zinc aluminate spinel (Fd-3m), +3% (001) biaxial strain, out-of-plane dimension fixed; PBE (remark: without LO-TO splitting); maximum zone-center phonon frequency (no LO-TO splitting): 685 cm⁻¹ [experimental value: unstrained ZnAl2O4 (Fd-3m): highest zone-centre phonon = 758 cm⁻¹ (single crystal, Raman)]
AuAg7InSn (Pm), ε_[001] = +1.6%, uniaxial; SevenNet-0 (machine-learned potential); volume per atom: 20 Å3/atom
Li4NiPdAs4 (C2/m), -1% (001) biaxial strain; PBEsol; volume per atom: 17 Å3/atom
rocksalt tantalum(IV) carbide; r2SCAN; E_form: -0.7 eV atom⁻¹ [experimental value: formation enthalpy = -146.5 kJ/mol (298 K)]